Calculations on Co2AlSi in Fm-3m ((110) plane strained biaxially by -0.8%) with PBEsol yield a V/N of 10.6 Å3/atom.
With optB86b-vdW, we obtain for NbPdSi in P63/mmc a density of states N(E) averaged over approximately EF ± 0.2 eV of 0.559 states/eV per atom.
In experiments on unstrained ZnSe (cubic, F-43m), the band gap is 2.6 eV. With revPBE0, we obtain for zinc-blende ZnSe in F-43m (+2% biaxial strain in the (110) plane) a theoretical direct band gap of 2.918 eV.
With r2SCAN+rVV10, we obtain for Ba3Cu2AgO6 in C2/m a density of states N(E) averaged over approximately EF ± 0.4 eV of 0.178 states/eV per atom and an energy relative to the composition-weighted average of BaCuO2 and BaAgO2 in their P4/mmm forms of -13.16 meV/atom.
Calculations on TiIr2Cu in I4/mmm with PBEsol yield an electrical resistivity at 300 K of 21.6 μΩ·cm.
With PBEsol, we obtain for MgSc2SnO6 in R3 (external pressure of 8 GPa) a V/N of 10.9 Å3/atom.
With PBEsol, we obtain for Mg2Zn5Se7 in R3m (remark: without LO-TO splitting) a highest Γ-point phonon frequency of 328 cm^-1.
Experimentally, Y2C (R-3m) has a volume of 22.71 Å³/atom (diffraction). With MACE-MPA-0 (machine-learned potential), we obtain for Y2C in Cmcm a V/N of 23.3 Å3/atom.
Calculations on Al6AsSb5 in P3m1 with PBEsol yield a conduction-band effective mass of 0.12 mₑ.
In experiments on Al2SiO5 (sillimanite, Pnma), the refractive index is 1.66 (at 589 nm). With r2SCAN, we obtain for Al2SiO5 in Cmcm a mean high-frequency relative permittivity of 2.947 and a polarization-averaged long-wavelength refractive index of 1.717.
With PBEsol, we obtain for AgCu2VSe4 in P-42m a bulk elastic modulus of 35 GPa.
Calculations on MnCN2 in P-6m2 (constrained to the FeCN2 lattice) with PET-OMat-S (machine-learned potential) yield a highest zone-center phonon frequency of the computed cell of 2091 cm^-1.
Calculations on L12 Ni3Pd with PBEsol yield a lowest optical-branch frequency at the BZ center (negative for an imaginary mode) of 171.6 cm^-1.
Calculations on ZrMoNi2Ge4 in P4mm with MACE-MPA-0 (machine-learned potential) yield a bulk elastic modulus of 131 GPa.
Calculations on ScRhSi in P-62m with HSEsol yield a theoretical energy gap of 0.00 eV.
With PBEsol, we obtain for Mo3WN4 in P-6m2 (uniaxial [11-20] strain of -0.8%) a density of states N(E) averaged over approximately EF ± 0.2 eV of 0.514 states/eV per atom, a strain energy per atom of 1.080 meV/atom and a σ_uniaxial (tensile > 0) of -4.564 GPa.